Computed values

We ran GGA-PBEsol on tetragonal W$_{5}$Mo$_{3}$ intermetallic [P4/mmm] and found that its DOS near E$_{F}$ (about ±0.2 eV) is 0.485 states/eV per atom.
When monoclinic ZnCdMgSe$_{2}$S [C2] is calculated with PET-OMAD-S (machine-learned potential), the S-wave velocity of the polycrystalline material is 2.010 km/s and the Θ$_{D}$ (elastic) is 232.5 K.
When cubic InN (indium nitride) [F$\bar{4}$3m] is calculated with PET-MAD-S 1.6 (machine-learned potential), the mean atomic volume is 15.6 Å^3/atom. In experiments on InN (P63mc), the volume is 15.39 Å³/atom (diffraction).
We ran GGA-PBEsol on hexagonal Ru$_{3}$Sb (ruthenium antimonide) [P6$_{3}$/mmc] and found that its ΔH$_{f}$ is 0.23 eV atom⁻¹.
When tetragonal HfSn$_{2}$ intermetallic [I4/mmm] is calculated with DFT-LDA (remark: doubtful: it includes the strain energy of another functional's geometry), the ΔH$_{f}$ is -0.23 eV atom⁻¹.
We ran r²SCAN on orthorhombic ZrSn intermetallic [Cmcm] (remark: without LO-TO splitting) and found that its highest phonon wavenumber at q = 0 (without LO–TO splitting) is 213 cm⁻¹.
When monoclinic TiHfSe$_{2}$Te$_{2}$ [P2/m] is calculated with rVV10, the mean atomic volume is 27.1 Å^3/atom.
When Si5Ge3Sn2 [R3m] is calculated with PET-OMat-S (machine-learned potential), the arithmetic mean of the Voigt and Reuss shear moduli is 39.49 GPa, the E$_{Hill}$ is 97.61 GPa, the elastic stiffness coefficient c$_{11}$ is 118.0 GPa, the elastic stiffness coefficient c$_{12}$ is 33.05 GPa, the elastic stiffness coefficient c$_{13}$ is 30.47 GPa and the elastic stiffness coefficient c$_{33}$ is 130.7 GPa.
When Ba2SrS3 [Immm] is calculated with r²SCAN (remark: doubtful), the m$_{e}$* is 0.44 m0.
When Ga2AlB2N5 [R3m] is calculated with PET-OMat-S (machine-learned potential), the softest optical mode frequency at q = 0 (negative if unstable) is 95.61 cm⁻¹.
When AuSi2P3 [Imm2] is calculated with PET-OMat-S+D3(BJ) (machine-learned potential), the arithmetic mean of the Voigt and Reuss shear moduli is 45.03 GPa, the E$_{Hill}$ is 117.7 GPa, the ν (Hill average) is 0.307, the longitudinal sound velocity v$_{l}$ (polycrystalline) is 5.640 km/s, the S-wave velocity of the polycrystalline material is 2.975 km/s and the Θ$_{D}$ (elastic) is 372.2 K.
When ZrGe2O6 [P-31m] is calculated with GGA-PBEsol, the softest optical mode frequency at q = 0 (negative if unstable) is 172.3 cm⁻¹, the average ε$_{∞}$ is 4.712, the static refractive index n(0) averaged over directions is 2.171 and the signed birefringence (n$_{ε}$ − n$_{ω}$) is 0.010.
We ran MACE-MPA-0 (machine-learned potential) on orthorhombic Ta$_{3}$Rh$_{5}$ intermetallic [Cmmm] and found that its softest optical mode frequency at q = 0 (negative if unstable) is 82.10 cm⁻¹.
When cubic MgTe (magnesium telluride) [F$\bar{4}$3m] ((111) biaxial strain, ε = -1%) is calculated with WC, the ΔE vs. the undeformed cell is 1.299 meV atom⁻¹ and the half-trace of the in-plane stress tensor (compression negative) is -0.621 GPa.
We ran GGA-PBEsol on hcp Zr (+1.5% shear deformation between [11$\bar{2}$0] and [0001]) and found that its DOS near E$_{F}$ (about ±0.2 eV) is 1.111 states/eV per atom, its Fermi-surface average of v$_{F}$ is 2.895 10⁵ m/s, its unscreened plasma energy averaged over polarisation directions is 4.146 eV, its direction-averaged ρλ is 12.42 10⁻¹⁶ Ω m², its ΔE vs. the undeformed cell is 0.262 meV atom⁻¹ and its shear stress τ is 0.297 GPa.
We ran PET-OMat-S (machine-learned potential) on orthorhombic Hg$_{2}$MgSe$_{2}$Te [Imm2] and found that its mean atomic volume is 31.6 Å^3/atom.
When orthorhombic PbZnSnTe$_{3}$ (lead zinc tin telluride) [Imm2] is calculated with r²SCAN, the ΔH$_{f}$ is -0.29 eV atom⁻¹.
We ran r²SCAN on NiPt3Si8 [Pm-3m] and found that its bulk modulus B is 160 GPa.
We ran GGA-PBEsol on tetragonal Zr$_{3}$MoAu$_{2}$ intermetallic [P4/mmm] and found that its ΔH$_{f}$ is -0.41 eV atom⁻¹.
We ran r²SCAN on triclinic In$_{5}$AlSbAs$_{5}$ [P1] and found that its mean atomic volume is 29.0 Å^3/atom.
We ran PET-OMat-S (machine-learned potential) on rhombohedral Al$_{2}$In$_{3}$P$_{2}$Sb$_{3}$ [R3m] (uniaxial strain ∥ [1$\bar{1}$00]: +3%) and found that its softest optical mode frequency at q = 0 (negative if unstable) is 25.34 cm⁻¹.
We ran Stillinger-Weber (force field) on rhombohedral Hg$_{5}$S$_{2}$SeTe$_{2}$ [R3m] and found that its arithmetic mean of the Voigt and Reuss shear moduli is 16.37 GPa, its E$_{Hill}$ is 44.33 GPa, its elastic stiffness coefficient c$_{11}$ is 69.97 GPa, its elastic stiffness coefficient c$_{12}$ is 40.00 GPa, its elastic stiffness coefficient c$_{13}$ is 38.49 GPa and its elastic stiffness coefficient c$_{33}$ is 82.43 GPa.
We ran GGA-PBEsol on tetragonal BiCdO$_{2}$I [I4mm] and found that its softest optical mode frequency at q = 0 (negative if unstable) is 19.31 cm⁻¹.
We ran DSH on trigonal SrCa$_{2}$O$_{3}$ (strontium calcium oxide) [P$\bar{3}$m1] (external pressure of 12 GPa) and found that its calculated E$_{g}$ (direct) is 6.862 eV.